Simulation summary

| crystal | symmetry | system | theory | remark | computed lowest direct band-gap energy E_dir [eV] | measured |
|---|---|---|---|---|---|---|
| MoN₂ | P6₃/mmc, No. 194 | - | WC | - | 1.237 | - |
| AlHgAsSe | R3m, No. 160 | - | HSEsol | - | 0.987 | - |
| SnCa₂Se₃ | P-3m1, No. 164 | - | OFR2 | - | 1.433 | - |
| Mg2GeSiN4 | I-4 | - | DD-RSH-CAM | - | 5.724 | - |
| Zn₂CsRbAs₂ | P-3m1, No. 164 | - | TASK | - | 1.593 | - |
| Zn₄GeSe₅ | I4, No. 79 | - | DFT (LDA) | - | 0.889 | - |
| AuLaO₂ | R-3m, No. 166 | at 4 GPa | hybrid DFT (HSE06) | - | 3.751 | - |
| TlBiCl6 | P312 | - | MN12-SX | - | 3.435 | - |
| Hf₃N₄ | C2/m, No. 12 | - | vdW-DF2 | - | 1.179 | Hf3N4 (cubic Th3P4 type, I-43d): band gap 1.8 eV (nearly direct; spectroscopy combined with theory, soft X-ray spectroscopy) |
| rhombohedral Bi₂Se₃ | - | +1.2% uniaxial strain along [11-20] | rVV10 | doubtful: the gap is so narrow that the bands may be crossed or inverted | 0.090 | unstrained Bi2Se3 (rhombohedral alpha, R-3m): band gap 0.35 eV |
| BaSe₃ | Cmcm, No. 63 | - | M06-2X | - | 3.081 | BaSe3 (P-421m): smallest direct gap 1.7 eV (powder, optical absorption edge) |
| TiSi₂C₃ | Pmm2, No. 25 | on the lattice of ZrSi2C3 | hybrid DFT (HSE06) | - | 2.330 | - |
| Al₃NPAs | Imm2, No. 44 | -3% biaxial strain in the (001) plane, other dimensions held | hybrid DFT (HSE06) | - | 0.992 | - |
| GeSi₇ | Cm, No. 8 | - | hybrid DFT (HSE06) | - | 1.430 | - |
| SrBa₂SO₆ | Fm-3m, No. 225 | at 3 GPa | hybrid DFT (HSE06) | - | 5.651 | - |
| AlSc₂Na₃Sb₃H₃ | R3, No. 146 | - | MS1 | - | 0.904 | - |
| TiZrHfS₆ | P3m1, No. 156 | +0.75% uniaxial strain along [11-20] | rVV10 | doubtful: the cells may differ in a second way, such as a distortion that only some of them made, so their differences needn't come from the stated change | 0.419 | - |
| Mg₂CaS₃ | Immm, No. 71 | - | GW (G0W0 from r2SCAN) | - | 4.899 | - |
| SnNb2O6 | C2/c | -4.5% biaxial strain in the (001) plane | hybrid DFT (HSE06) | - | 2.440 | - |
| BePbN2 | I-42d | - | WC | - | 0.255 | - |
| TaAgO₃ | R-3, No. 148 | - | DSH | - | 5.201 | - |
| CsHO | Cmc21 | +3% biaxial strain in the (001) plane, other dimensions held | DD-r2SCANH | - | 7.311 | - |
| AlCa₂AsO₆ | Fm-3m, No. 225 | - | LDA (VWN) | - | 2.098 | - |
| ZnN₆ | P2₁/c, No. 14 | -0.75% uniaxial strain along [010] | DD-r2SCANH | - | 7.008 | - |